monoclinic Cu3PSe3S (Cm) | GW (G0W0 from r2SCAN) | calculated band gap Eg 1.02 eV
sulvanite-type Cu3NbSe4 | GW (G0W0 from r2SCAN) | calculated band gap Eg 2.32 eV; vs measured: optical gap = 2.17 eV (from a Tauc plot for direct transitions, at an unstated temperature, by diffuse reflectance, on a powder)
orthorhombic BiCuZrS4 (Imma) | GW (G0W0 from r2SCAN) | calculated band gap Eg 0.97 eV
Rb8I3Br4 (C2/m) | HSE06 hybrid DFT | calculated band gap Eg 0.49 eV